DFT results

1. Ga2MgSe4 (#82): rev-vdW-DF2 calculated electronic band gap 1.72 eV [lab value: band gap 2.96 eV (defect chalcopyrite-like, tetragonal, powder, 300 K, UV-Vis-NIR diffuse reflectance)]
2. Li2O4ScY (#13): r²SCAN calculated electronic band gap 4.90 eV
3. ClNbS (#11): HSE calculated electronic band gap 0.00 eV
4. NaSbZn (#186): HSE calculated electronic band gap 0.61 eV